{"formula": "NSSc₂", "sg": "#123", "xc": "LDA", "remark": "doubtful", "density of states within about 0.4 eV of the Fermi level [states/eV per atom]": 0.261}
{"formula": "NiAs-type SnCu", "sg": "P63/mmc", "case": "-1% uniaxial strain along [0001]", "xc": "LDA", "remark": "doubtful", "uniaxial stress, positive in tension [GPa]": -1.392}
{"formula": "cubic CNb", "case": "-1.2% uniaxial strain parallel to [110]", "xc": "MEAM (force field)", "remark": "without LO-TO splitting", "top optical phonon [cm-1]": 543, "observed": "unstrained CNb (Fm-3m): zone-centre TO phonon = 567 cm⁻¹ (zone-centre optical mode, TO and LO not distinguished)"}
{"formula": "Al₂AsGaP₂", "sg": "#119", "xc": "PET-OMAD-S (machine-learned potential)", "volume [Å³/atom]": 21}
{"formula": "AlCTiW", "sg": "#186", "xc": "PBEsol", "remark": "without LO-TO splitting", "top optical phonon [cm-1]": 704}
{"formula": "body-centered cubic V", "xc": "PBEsol", "lattice constant a [Å]": 2.959, "density [g/cm³]": 6.527, "mean distance to the nearest neighbour [Å]": 2.563, "observed": "a = 3.03 Å (bcc), density = 6 g/cm³ (cubic)"}
{"formula": "InGaAlP3", "sg": "P3m1", "case": "+2.4% uniaxial strain along [0001], other dimensions held", "xc": "GW (G₀W₀@PBE)", "calculated smallest direct gap [eV]": 1.708}
{"formula": "CaCd₂P₂", "sg": "#164", "case": "under biaxial strain of +2.4% in the (0001) plane", "xc": "PBEsol", "lowest optical phonon at the zone centre (negative if imaginary) [cm⁻¹]": 72.93, "mean lattice thermal conductivity at 300 K [W/(m K)]": 3.094, "lattice thermal conductivity across the c axis at 300 K [W/(m K)]": 3.356, "lattice thermal conductivity along the c axis at 300 K [W/(m K)]": 2.570, "mean lattice thermal conductivity at 300 K with a single isotope of each element [W/(m K)]": 3.138}
{"formula": "cubic perovskite CsCdBr3", "sg": "Pm-3m", "xc": "PBE+D3(BJ)", "volume [Å³/atom]": 34, "observed": "volume = 30.28 Å³/atom (diffraction)"}
{"formula": "cubic diamond (C)", "case": "at p = 8 GPa", "xc": "SCC-DFTB (tight binding)", "calculated smallest direct gap [eV]": 7.037, "observed": "C (Fd-3m) at ambient pressure: smallest direct gap = 7.3 eV (ultraviolet reflectance with Kramers-Kronig analysis)"}
{"formula": "Pt₂Ti", "sg": "#65", "xc": "PBEsol", "volume [Å³/atom]": 15}
{"formula": "LiGaO2", "sg": "I41/amd", "xc": "MACE-MPA-0 (machine-learned potential)", "volume [Å³/atom]": 9, "observed": "LiGaO2 (Pna21): volume = 10.75 Å³/atom (diffraction)"}